Computed values

| Formula | Symmetry | Case | Functional | Remark | Result | observed |
|---|---|---|---|---|---|---|
| trigonal SrLaAg₂As₂ | P-3m1, trigonal | cell parameters taken from SrLaAg₂Sb₂ | HSE06 | - | computed band gap 0.00 eV | - |
| monoclinic CdPbC₄N₄S₄ | C2, monoclinic | - | PBEsol | - | formation energy 0.15 eV/atom | - |
| orthorhombic Mg₂LiCuV₂O₈ | Amm2, orthorhombic | - | PET-MAD-S 1.6 (machine-learned potential) | - | bulk modulus 113 GPa | - |
| monoclinic Li₂ZnIn₂Se₄S | Cm, monoclinic | - | PBEsol | - | static dielectric constant 9.6 | - |
| tetragonal ordered Hf₁.₅Ti₀.₅Rh | P4mm, tetragonal | - | mBEEF | - | volume 17.3 Å³/atom | - |
| chalcopyrite zinc germanium phosphide | - | applied [100]–[001] shear of +1.12% | PBEsol+D3(BJ) | - | energy relative to the unstrained cell 0.457 meV/atom; shear stress 0.692 GPa | - |
| tetragonal ZrPt₂Ag | I4/mmm, tetragonal | - | PET-OMat-S (machine-learned potential) | - | elastic constant C44 96.36 GPa; Poisson's ratio (Hill average) 0.315; longitudinal speed of sound in a polycrystal 4.420 km/s; transverse speed of sound in a polycrystal 2.298 km/s; elastic Debye temperature 297.5 K | - |
| trigonal VTa₄NbC₆ | P3m1, trigonal | - | rMS-RPBEl | - | density of states within about 0.4 eV of the Fermi level 0.358 states/eV per atom | - |
| Nb4Au3 | P6/mmm | - | HSE06 | - | bulk modulus 190 GPa | - |
| monoclinic Ca₂In₂I₃Cl₃ | Cm, monoclinic | - | SevenNet-l3i5 (machine-learned potential) | - | volume 36.2 Å³/atom | - |
| RbAgNa2SeS | Imm2 | - | HSE06 | - | lowest optical phonon at the zone centre (negative if imaginary) -68.36 cm⁻¹ | - |
| cubic PdCuAl₂ | Fm-3m, cubic | - | r2SCAN | - | lattice constant a 6.014 Å; density 6.839 g/cm³; mean distance to the nearest neighbour 2.604 Å | - |
| monoclinic CsRbThSnS₄ | P2/m, monoclinic | - | r2SCAN | - | mean electron effective mass 0.74 m_e | - |
| InGa2BAs4 | R3m | - | PET-MAD-S 1.6 (machine-learned potential) | - | elastic constant C44 36.86 GPa; Poisson's ratio (Hill average) 0.257; Vickers hardness (empirical estimate) 6.042 GPa; longitudinal speed of sound in a polycrystal 4.770 km/s; transverse speed of sound in a polycrystal 2.727 km/s; elastic Debye temperature 323.0 K | - |
| rhombohedral Pb₂CdSnSe₄ | R3m, rhombohedral | -0.8% axial strain in the [0001] direction | PBEsol | - | volume 26.2 Å³/atom | - |
| hexagonal Zr₄GeC₂S | P-6m2, hexagonal | - | PBEsol | - | density of states within about 0.2 eV of the Fermi level 0.338 states/eV per atom; shear modulus (Hill average) 107.7 GPa; Young's modulus (Hill average) 265.5 GPa; elastic constant C11 288.1 GPa; elastic constant C12 94.98 GPa; elastic constant C13 107.0 GPa | - |
| Hg2Zn3S2Te3 | R3m | +3% shear strain between [1-100] and [11-20] | PET-OMAD-S (machine-learned potential) | without LO-TO splitting | highest zone-center phonon frequency 306 cm-1 | - |
| Ge5Si3 | Pm | +3.6% biaxial strain in the (001) plane | PBEsol | without LO-TO splitting | highest zone-center phonon frequency 378 cm-1 | - |
| V2Cu3 | I4/mmm | - | r2SCAN | - | density of states within about 0.2 eV of the Fermi level 0.917 states/eV per atom | - |
| triclinic Zn₂Cd₂SeS₃ | P1, triclinic | - | SevenNet-0 (machine-learned potential) | - | formation energy -0.61 eV/atom | - |
| monoclinic Zn₂Y₂Cu₂As₃P | Cm, monoclinic | - | PBEsol | - | shear modulus (Hill average) 31.05 GPa; Young's modulus (Hill average) 83.77 GPa; Poisson's ratio (Hill average) 0.349; longitudinal speed of sound in a polycrystal 4.637 km/s; transverse speed of sound in a polycrystal 2.234 km/s; elastic Debye temperature 282.9 K | - |
| orthorhombic Zn₆SeSTe₄ | I222, orthorhombic | (010)-plane biaxial strain: -2.4%, cell clamped out of plane | r2SCAN | without LO-TO splitting | highest zone-center phonon frequency 289 cm-1 | - |
| 3R-MoSSe | R3m, rhombohedral | - | PET-OMat-S+D3(BJ) (machine-learned potential) | - | volume 18.5 Å³/atom | - |
| rhombohedral cesium lead bromide | R-3c, rhombohedral | (0001) biaxial strain, ε = +3% | MACE-MPA-0+D3(BJ) (machine-learned potential) | - | volume 41.7 Å³/atom | unstrained CsPbBr3 (Pnma): volume 39.66 Å³/atom (293 K, diffraction) |